Calculated properties

## trigonal silver tin gallium fluoride AgSnGaF6 in P312, No. 149, biaxially strained by -1% in the (11-20) plane
optB88-vdW results
calculated VBM–CBM gap: 2.61 eV

## tetragonal magnesium zinc selenide MgZnSe2 in P-4m2, No. 115, under +0.75% shear between [100] and [001]
HSE06 results
calculated VBM–CBM gap: 2.90 eV

## tetragonal intermetallic MoRh2Zn in P4/mmm, No. 123
HSE06 results
calculated VBM–CBM gap: 0.00 eV

## rhombohedral SrMgS2O8 in R-3, No. 148, ε_biax = +3% in the (0001) plane, all other strains zero
LDA results
calculated VBM–CBM gap: 5.56 eV

## trigonal Sn2SSe3 in P-3m1, No. 164
LDA results
calculated VBM–CBM gap: 0.38 eV

## B4P2AsSb in R3m, at 6 GPa
optB88-vdW results
calculated VBM–CBM gap: 0.32 eV

## tetragonal calcium lead telluride CaPbTe2 in P4/mmm, No. 123
WC results
calculated VBM–CBM gap: 1.00 eV

## monoclinic TlPF4 in C2, No. 5
HSE06 results
calculated VBM–CBM gap: 5.26 eV

## trigonal AlGa3Se4F4 in P3m1, No. 156
vdW-DF3-opt2 results
calculated VBM–CBM gap: 2.42 eV

## Ac2NOCl in P3m1
HSE06 results
calculated VBM–CBM gap: 2.74 eV

## rhombohedral manganese platinum oxide MnPtO3 in R-3, No. 148
HSE06 results
calculated VBM–CBM gap: 2.72 eV

## tetragonal potassium sodium cadmium telluride KNaCdTe2 in I-4m2, No. 119, lattice fixed to that of KNaHgTe2
HSE06 results
calculated VBM–CBM gap: 1.74 eV

## SnTe in Pnma
HSE06 results
calculated VBM–CBM gap: 0.49 eV
lab value: SnTe (rock salt, Fm-3m): band gap = 0.18 eV

## orthorhombic cesium rubidium potassium hydride CsRb2KH4 in Cmmm, No. 65
r²SCAN+D3(BJ)-ATM+SOC results
calculated VBM–CBM gap: 2.88 eV

## tetragonal intermetallic MoMn2Pt in P4/mmm, No. 123, lattice fixed to that of CrMn2Pt
PBEsol+SOC results
calculated VBM–CBM gap: 0.00 eV

## tetragonal Al7P2As2Sb3 in I-4m2, No. 119
GW (G0W0@HSE06) results
calculated VBM–CBM gap: 1.69 eV

## Mg4ZnCd3Ga4 in P-43m
HSEsol results
calculated VBM–CBM gap: 0.00 eV

## cubic Rb4HI3 in Pm-3m, No. 221
HSE06 results
calculated VBM–CBM gap: 3.55 eV

## tetragonal rubidium cadmium phosphide RbCdP in P4/nmm, No. 129
HSE06 results
calculated VBM–CBM gap: 1.08 eV

## tetragonal intermetallic VNi6Bi in P4/mmm, No. 123, ε_biax = -3% in the (001) plane, all other strains zero
N12 results
calculated VBM–CBM gap: 0.00 eV

## MgCd2ZnO4 in R3m, +3.6% shear strain between [0001] and [11-20]
HSE06 results
calculated VBM–CBM gap: 1.53 eV

## tetragonal dicopper oxide in P4_32_12, No. 96
PBEsol results
calculated VBM–CBM gap: 0.00 eV
lab value: Cu2O (cubic): band gap = 2.17 eV (0 K, direct)

## monoclinic magnesium vanadium selenide MgV2Se4 in C2/m, No. 12
PBEsol+DMFT results
calculated VBM–CBM gap: 0.00 eV

## rhombohedral WSTe in R3m, No. 160, biaxially strained by -1% in the (0001) plane
DD-RSH-CAM results
calculated VBM–CBM gap: 1.07 eV